Simulation summary

Compound, Symmetry, Case, Functional, Atomic volume [Å³/atom], measured
monoclinic ordered Sr0.5Ca0.5Zn2Bi2, P2/m, -, PBEsol, 27.6, -
rhombohedral ordered In0.625Al0.375P, R3m, "R3m site ordering, fraction of unlike pairs = 25%", SevenNet-0 (machine-learned potential), 24.2, -
HfMoC2, R-3m, -, r²SCAN, 11.3, -
AgInBr2, P-3m1, +1.5% biaxial strain in the (0001) plane, MACE-MPA-0 (machine-learned potential), 31.1, -
tetragonal Li2MnN2O8, P4bm, -, PBE+U, 11.3, -
cubic NiFe, Pm-3m, -, PBEsol, 11.1, NiFe (P4/mmm): volume 11.49 Å³/atom (diffraction)
trigonal Cu2RhPt, P3m1, -, PBEsol, 13.2, -
WMo3S2Se6, Cm, -3% biaxial strain in the (100) plane, PBE+D3(BJ), 18.3, -
MgO, Fm-3m, +1% biaxial strain in the (001) plane, PBEsol, 9.5, "unstrained MgO (Fm-3m): volume 9.28 Å³/atom (77 K, diffraction)"
cubic Ta3TiP4, Pm-3m, -, PBE, 16.1, -
orthorhombic ordered Zr0.5Ti0.5GeO4, Immm, -, PBE, 10.8, -
rhombohedral Cd2PCl, R3m, -, PET-OMat-S (machine-learned potential), 29.5, -
antifluorite potassium oxide, Fm-3m, -, PBEsol, 21.3, volume 22.22 Å³/atom (diffraction)
rhombohedral Co2Cu3, R-3m, -, MACE-MPA-0 (machine-learned potential), 11.5, -
orthorhombic ordered Hf0.5Zr0.5WNb, Imm2, -, PBEsol, 18.7, -
SiNb2N3, P-3m1, -2.4% biaxial strain in the (0001) plane, PBE, 9.5, -